formula	space group	system	expt.	method	result
Si-wadeite (K2Si4O9)	-	-	-	HSE06+D3	calculated least direct gap 7.15 eV
cubic Cs2KMnF6	-	-	-	r2SCAN+U	calculated least direct gap 1.77 eV
YCo3B2	P6/mmm	-	volume 11.11 Å³/atom (diffraction)	PBEsol	volume 11 Å³/atom
Fe2B2O5	P-1	-	band gap 3.6 eV (absorption edge from diffuse reflectance)	PBE0	calculated least direct gap 4.45 eV
CdCr2S4 thiospinel	-	-	ordered moment 3 μB (normal cubic spinel, single crystal, for Cr, 2 K, SQUID magnetometry)	r2SCAN+rVV10	spin moment of Cr 2.79 μB
Ca3Fe2Si3O12	Ia-3d	-	bulk modulus 159 GPa (andradite, single crystal, isothermal, static compression)	HSE06+D3	bulk modulus 161 GPa
Rb3Ti3O(PO4)3(P2O7)	Pca21	-	-	r2SCAN	cohesive energy 5.66 eV per atom
CdI2-type GeI2	P-3m1	cell and ions relaxed in r2SCAN+rVV10	band gap 2.59 eV (optical measurement)	HLE17	calculated least direct gap 2.60 eV